Calculated properties

| Formula | Symmetry | Case | Method | Remark | Result | expt. |
|---|---|---|---|---|---|---|
| ordered In₀.₈₇₅Ga₀.₁₂₅Te₀.₅Se₀.₅ | Pm | -1% uniaxial strain along [100] | r2SCAN+D3(BJ) | - | lattice parameter a 7.095 Å; length of lattice vector b 4.154 Å; lattice parameter c 17.38 Å; volumetric mass density 5.510 g/cm^3; average nearest-neighbor distance ⟨dNN⟩ 2.679 Å; shortest Ga–neighbor distance in the first coordination shell 2.498 Å | - |
| fluorite zirconium dioxide | - | - | PBEsol | - | lattice parameter a 5.054 Å; volumetric mass density 6.342 g/cm^3; average nearest-neighbor distance ⟨dNN⟩ 2.188 Å; minimum distance from Zr to any other atom 2.188 Å | a = 5.1 Å (cubic, CaO-stabilized, rounded value), density 5.89 g/cm³ (cubic, single crystal, synthetic gem cubic zirconia) |
| ordered CdSn₀.₅Ge₀.₅O₃ | R3 | at 4 GPa | PBEsol | - | lattice parameter a 5.287 Å; lattice parameter c 14.66 Å; volumetric mass density 7.188 g/cm^3; average nearest-neighbor distance ⟨dNN⟩ 1.981 Å; mean bond length between the Cd site and its 6 nearest neighbours 2.309 Å | - |
| BaTiTe3 | P63/mmc | +2% biaxial strain in the (0001) plane | r2SCAN | - | lattice parameter a 7.841 Å; lattice parameter c 6.301 Å; volumetric mass density 5.622 g/cm^3; average nearest-neighbor distance ⟨dNN⟩ 3.000 Å; shortest Te–neighbor distance in the first coordination shell 2.785 Å; longest Te bond length in the first coordination shell 2.785 Å | - |
| HfTi₂Nb₂N₅ | R-3m | - | PBEsol | - | lattice parameter a 3.063 Å; lattice parameter c 37.68 Å; volumetric mass density 8.623 g/cm^3; average nearest-neighbor distance ⟨dNN⟩ 2.150 Å; shortest Hf–neighbor distance in the first coordination shell 2.208 Å; longest Hf bond length in the first coordination shell 2.208 Å | - |
| VGe₂Sb | R3m | +3.6% biaxial strain in the (0001) plane | PBEsol | - | lattice parameter a 3.767 Å; lattice parameter c 19.61 Å; volumetric mass density 6.573 g/cm^3; average nearest-neighbor distance ⟨dNN⟩ 2.604 Å; shortest V–neighbor distance in the first coordination shell 2.551 Å; longest V bond length in the first coordination shell 2.732 Å | - |
| YSc₂N₃ | P-3m1 | -2% uniaxial strain along [0001] | PBE | - | lattice parameter a 3.304 Å; lattice parameter c 7.890 Å; volumetric mass density 4.917 g/cm^3; average nearest-neighbor distance ⟨dNN⟩ 2.302 Å; shortest Y–neighbor distance in the first coordination shell 2.378 Å; longest Y bond length in the first coordination shell 2.378 Å | - |
| ordered W₀.₅Mo₀.₅O₃ | P4cc | +1% biaxial strain in the (110) plane | PBEsol | - | lattice parameter a 5.239 Å; lattice parameter c 8.055 Å; volumetric mass density 5.645 g/cm^3; average nearest-neighbor distance ⟨dNN⟩ 1.811 Å; shortest O–neighbor distance in the first coordination shell 1.710 Å; longest O bond length in the first coordination shell 1.902 Å | - |
| K₂ZnZrO₄ | F-43m | at 6 GPa | PBE | - | lattice parameter a 8.710 Å; volumetric mass density 3.004 g/cm^3; average nearest-neighbor distance ⟨dNN⟩ 2.305 Å; shortest O–neighbor distance in the first coordination shell 1.861 Å; longest O bond length in the first coordination shell 1.911 Å; volume change -7.919 % | - |
| PdMnSbBi | P3m1 | +0.75% biaxial strain in the (0001) plane | PBEsol | - | lattice parameter a 4.211 Å; lattice parameter c 5.495 Å; volumetric mass density 9.683 g/cm^3; average nearest-neighbor distance ⟨dNN⟩ 2.727 Å; shortest Pd–neighbor distance in the first coordination shell 2.666 Å; longest Pd bond length in the first coordination shell 2.829 Å | - |
| ordered Mg₀.₅Zn₀.₅O | P-4m2 | at 5 GPa | PBEsol | - | lattice parameter a 3.222 Å; lattice parameter c 4.408 Å; volumetric mass density 4.416 g/cm^3; average nearest-neighbor distance ⟨dNN⟩ 1.948 Å; shortest O–neighbor distance in the first coordination shell 1.944 Å; longest O bond length in the first coordination shell 1.960 Å | - |
| Co3Ag | Imm2 | - | PBEsol | - | lattice parameter a 2.566 Å; length of lattice vector b 17.11 Å; lattice parameter c 4.381 Å; volumetric mass density 9.827 g/cm^3; average nearest-neighbor distance ⟨dNN⟩ 2.426 Å; shortest Ag–neighbor distance in the first coordination shell 2.566 Å | - |
| Ge₂InSbTe₅ | P3m1 | +1.6% uniaxial strain along [1-100] | r2SCAN+rVV10 | - | lattice parameter a 4.253 Å; lattice parameter c 17.31 Å; volumetric mass density 6.309 g/cm^3; average nearest-neighbor distance ⟨dNN⟩ 2.900 Å; shortest In–neighbor distance in the first coordination shell 2.895 Å; longest In bond length in the first coordination shell 3.139 Å | unstrained Ge2InSbTe5 (trigonal, P-3m1): density 6.4356 g/cm³ (X-ray density from lattice parameters) |
| rhombohedral BaTiO3 | R3m | - | PBE | - | lattice parameter a 5.748 Å; lattice parameter c 7.097 Å; volumetric mass density 5.720 g/cm^3; average nearest-neighbor distance ⟨dNN⟩ 2.058 Å | a = 5.654, c = 6.954 Å (diffraction); BaTiO3 (phase not stated): density 6.017 g/cm³ (annealed commercial powder, X-ray diffraction) |
| SnSi₂Ge₃ | P3m1 | - | LDA | - | lattice parameter a 4.017 Å; lattice parameter c 9.863 Å; volumetric mass density 4.732 g/cm^3; average nearest-neighbor distance ⟨dNN⟩ 2.412 Å; shortest Ge–neighbor distance in the first coordination shell 2.364 Å; longest Ge bond length in the first coordination shell 2.615 Å | - |
| ordered Ta₀.₅Nb₀.₅N | P-6m2 | P-6m2 order with 25% unlike pairs | PBE | - | lattice parameter a 2.956 Å; lattice parameter c 5.783 Å; volumetric mass density 11.46 g/cm^3; average nearest-neighbor distance ⟨dNN⟩ 2.234 Å | - |
| ZrTaMn | Imma | -2% biaxial strain in the (010) plane | PBE | - | lattice parameter a 5.135 Å; length of lattice vector b 5.668 Å; lattice parameter c 7.005 Å; volumetric mass density 10.66 g/cm^3; average nearest-neighbor distance ⟨dNN⟩ 2.674 Å; shortest Mn–neighbor distance in the first coordination shell 2.568 Å | - |
| spinel CuRh2S4 | Fd-3m | - | PBE | doubtful | lattice parameter a 9.898 Å | a = 9.79 Å (cubic spinel, ceramic, X-ray diffraction) |
| NbSi2C3 | I-4m2 | - | r2SCAN | - | lattice parameter a 3.166 Å; lattice parameter c 13.96 Å; volumetric mass density 4.393 g/cm^3; average nearest-neighbor distance ⟨dNN⟩ 1.934 Å; shortest C–neighbor distance in the first coordination shell 1.901 Å; longest C bond length in the first coordination shell 2.083 Å | - |
| ordered Cd₀.₅Zn₀.₅S | Cm | -0.5% uniaxial strain along [001] | PBEsol | - | lattice parameter a 13.09 Å; length of lattice vector b 3.934 Å; lattice parameter c 6.845 Å; volumetric mass density 4.627 g/cm^3; average nearest-neighbor distance ⟨dNN⟩ 2.368 Å; shortest S–neighbor distance in the first coordination shell 2.312 Å | - |
| CsCl-type LaHg | - | - | PBEsol | - | lattice parameter a 3.842 Å; volumetric mass density 9.941 g/cm^3; average nearest-neighbor distance ⟨dNN⟩ 3.327 Å | a = 3.837 Å |
| NbWMo₅ | Fmm2 | -0.8% uniaxial strain along [001] | PBEsol | - | lattice parameter a 3.151 Å; length of lattice vector b 4.471 Å; lattice parameter c 30.97 Å; volumetric mass density 11.52 g/cm^3; average nearest-neighbor distance ⟨dNN⟩ 2.697 Å; shortest W–neighbor distance in the first coordination shell 2.697 Å | - |
| delta′-dititanium nitride | - | at 5 GPa | PBEsol | - | lattice parameter a 4.080 Å; lattice parameter c 8.676 Å; volumetric mass density 5.048 g/cm^3; average nearest-neighbor distance ⟨dNN⟩ 2.020 Å; shortest Ti–neighbor distance in the first coordination shell 2.020 Å; longest Ti bond length in the first coordination shell 2.045 Å | Ti2N (P42/mnm) at ambient pressure: density 4.91 g/cm³ (X-ray density); Ti2N (δ, I41/amd) at ambient pressure: a = 4.149, c = 8.786 Å |
| stannous oxide | Pmn2₁ | +1% biaxial strain in the (010) plane | PBE+D3(BJ) | - | lattice parameter a 3.384 Å; length of lattice vector b 5.698 Å; lattice parameter c 3.906 Å; volumetric mass density 5.940 g/cm^3; average nearest-neighbor distance ⟨dNN⟩ 2.150 Å; shortest O–neighbor distance in the first coordination shell 2.150 Å | unstrained SnO (tP4, P4/nmm): density 6.45 g/cm³ |